We ran r2SCAN meta-GGA on a neutral vacancy on the germanium sublattice in Y6Ge2SbSe3 in P-1 (relative to the pure elements, supercell of 36 atoms) and found that its E_form is 3.07 eV.
We ran GGA-PBEsol on an indium atom occupying a copper lattice site in β-CuCNS in R3m (1 in every 8 substituted) and found that its computed widest DOS gap near the Fermi level EF is 2.098 eV and its computed E_LUMO − E_HOMO is 2.098 eV. In the lab, undoped CuCNS (beta, hexagonal (rhombohedral), R3m) shows a band gap of 3.6 eV (powder, UV-visible absorption).
When TlAlF4 in C2/c is calculated with r²SCAN+rVV10, the computed widest DOS gap near the Fermi level EF is 4.878 eV and the computed E_LUMO − E_HOMO is 4.878 eV.
We ran HSE03 on a neutral vacancy on the molybdenum sublattice (site 1 of 2) in WTiMo2S8 in Pmm2 (24 atoms per supercell) and found that its density of electronic states g(E) within roughly 0.4 eV on either side of the Fermi level is 0.441 states/eV per atom.
We ran r2SCAN meta-GGA on the (100) surface of Si2C in I-4m2 (6.5 Å film) and found that its density of electronic states g(E) within roughly 0.2 eV on either side of the Fermi level is 0.127 states/eV per atom.
We ran RS-DDH on N substituting for O (site 6 of 7) in Zn2SeMoO7 in P21 (1 in 28) and found that its computed E_LUMO − E_HOMO is 3.417 eV, its net spin magnetisation per cell is 1 μ_B and its maximum atom-resolved spin moment is 0.650 μ_B.
We ran r2SCAN meta-GGA on a neutral W vacancy (next to 4 Ge and 6 Si) in W2Mo2GeSi7 in P4mm (48-atom cell) and found that its density of electronic states g(E) within roughly 0.4 eV on either side of the Fermi level is 0.167 states/eV per atom.
We ran GGA-PBEsol on Hf3Rh2PdGaAl2(010) surface in Amm2 (6.2-Å-thick slab) and found that its density of electronic states g(E) within roughly 0.2 eV on either side of the Fermi level is 1.039 states/eV per atom.
When IrPtGe2(010) surface in P2_1/m (7.4-Å-thick slab) is calculated with r2SCAN meta-GGA, the nearest-neighbor distance averaged over all atoms is 2.438 Å, the slab thickness between the outermost nuclei is 5.869 Å and the closest atom–atom distance is 2.386 Å.
We ran SevenNet-0 (machine-learned potential) on ordered Mg0.5Cd0.5S0.5Te0.5 in Pmc2_1 and found that its volume per atom is 29.5 A^3/atom.
When RbCuFCl2 in I4/mcm is calculated with PET-MAD-S 1.6 (machine-learned potential), the volume per atom is 21.1 A^3/atom.
When KAg3ZrSe4 in P-43m is calculated with r2SCAN meta-GGA, the computed widest DOS gap near the Fermi level EF is 1.532 eV and the computed E_LUMO − E_HOMO is 1.532 eV.
When a neutral vacancy on the scandium sublattice (11-fold site) in Sc6PdSi2 in P31m (27 atoms per supercell) is calculated with DFT-LDA, the density of electronic states g(E) within roughly 0.4 eV on either side of the Fermi level is 1.193 states/eV per atom.
When a neutral vacancy on the tin sublattice (site 3 of 3) in MgSn3Zn2O6 in Cm (relative to the pure elements, supercell of 24 atoms) is calculated with rVV10, the E_form is 4.08 eV.
We ran HSE06 hybrid DFT on SrNiAl2(11-20) surface in R-3m (6.3-Å-thick slab) (remark: doubtful) and found that its density of electronic states g(E) within roughly 0.2 eV on either side of the Fermi level is 0.540 states/eV per atom.
When a two-dimensional structure of BiSbSe3 in Pmn2_1 (3-layer slab) is calculated with HSEsol, the effective mass of electrons is 0.24 m_e.
We ran DFT-LDA on ordered PbS0.6Te0.4(010) surface in R-3m (8.7-Å-thick slab) and found that its computed minimum vertical band gap is 1.114 eV.
We ran HSE12 on TaPdZn2(110) surface in P4/mmm (6.1-Å-thick slab) (remark: doubtful: the k-mesh, or the interpolation on it, may be too coarse) and found that its work function is 4.35 eV.
We ran HSE06 hybrid DFT on K2CaCdSb2 in P-4m2 and found that its computed widest DOS gap near the Fermi level EF is 1.296 eV and its computed E_LUMO − E_HOMO is 1.296 eV.
We ran SOGGA on a (10-10) film of Rh2In2Sn (about 8 Å thick (on the ordered crystal's own axes), with Ga for the outermost In) and found that its computed band-gap energy is 0.00 eV.
When Zr2TaC2N in P3m1 is calculated with MS-PBEl (remark: doubtful: it includes the strain energy of another functional's geometry), the enthalpy of formation is -1.01 eV per atom.
We ran GGA-PBEsol on the (110) surface of WAs2 in Cmc21 (12.6 Å film) and found that its surface energy σ is 1.95 J/m^2.
We ran HSE06 hybrid DFT on a selenium atom occupying a tellurium lattice site in Sn3Te2S2 in P-1 (1 in every 10 substituted) and found that its density of electronic states g(E) within roughly 0.4 eV on either side of the Fermi level is 0.303 states/eV per atom.
When Co3Pt3Cu in R3m is calculated with TM, the density of electronic states g(E) within roughly 0.4 eV on either side of the Fermi level is 0.992 states/eV per atom, the electron spin polarization in an energy window around EF is -59.39 % and the maximum atom-resolved spin moment is 1.978 μ_B.